| Formula | Symmetry | Case | Method | Remark | Calculated bandgap [eV] | measured |
|---|---|---|---|---|---|---|
| SnSi11 | P-4m2 | - | r2SCAN | - | 0.5 | - |
| PtPdGeSi | P21/m | on the lattice of PtNiGeSi | LDA | - | 0.0 | - |
| MgAgN | Pnma | - | PBE | - | 0.0 | - |
| Sn3SeTe2 | P-3m1 | at 2 GPa | PBE0 | doubtful: the step to a band edge, which was taken from another method's bands, may not hold here | 0.3 | - |
| KAlF4 | I-4m2 | on the lattice of KGaF4 | LDA | - | 6.3 | - |
| K2BaSnO4 | C2/m | +2.4% biaxial strain in the (100) plane | LAK | - | 2.0 | - |
| PbSnSeTe | P4/mmm | +3.6% biaxial strain in the (001) plane | PBE | - | 0.0 | - |
| HfTaNb2N4 | P3m1 | P3m1 order with 10% unlike pairs | PBE | - | 0.0 | - |
| TeBr2 | P42/mnm | on the lattice of TeI2 | rev-vdW-DF2 | - | 0.3 | - |
| MgZnO2 | Pmn21 | +0.8% biaxial strain in the (001) plane | PBEsol+D3(BJ) | - | 1.7 | MgZnO2 (alloy, P63mc): band gap 4.5 eV (film) |
| AlScO3 | Pm-3m | - | HSE06 | - | 2.9 | - |
| Fe9CoPt2 | P2/m | - | r2SCAN | - | 0.0 | - |
| Zr2PbO3 | P-6m2 | at 9 GPa | LDA | - | 0.0 | - |
| SiGe | Pmm2 | +3% biaxial strain in the (001) plane | B3LYP | doubtful: the step to a band edge, which was taken from another method's bands, may not hold here | 1.2 | Si0.5Ge0.5 (alloy, amorphous): optical gap 1.43 eV (film, hydrogenated a-Si,Ge:H, about 50 at.% Ge, magnetron sputtered, Tauc plot) |
| S | P3121 | +0.8% biaxial strain in the (11-20) plane | LDA | - | 1.6 | unstrained S (native sulfur, Fddd): band gap 2.6 eV (approximate) |
| rhombohedral BiAlO3 | R3c | at 2.5 GPa | PBE | - | 2.8 | - |
| In4GaAlSb6 | Cm | +3% uniaxial strain along [100], other dimensions held | PBEsol+D3 | - | 0.0 | - |
| CoPt2Ni | I-4m2 | - | r2SCAN | - | 0.0 | - |
| YSc3GaN5 | Cm | - | WC | - | 0.4 | - |
| InGaAlP3 | Imm2 | - | LDA | - | 1.4 | - |
| BiSbSeTe2 | R3m | - | PBE+D3(BJ) | doubtful: the gap is so narrow that the bands may be crossed or inverted | 0.1 | - |
| Hf3Ge3N8 | R3 | - | PBE | - | 2.3 | - |
| BiSb | P2/m | - | HSE06 | - | 0.0 | - |
| RbAlSiO4 | P63 | -1.5% uniaxial strain along [11-20] | HSE06@PBE | - | 6.3 | - |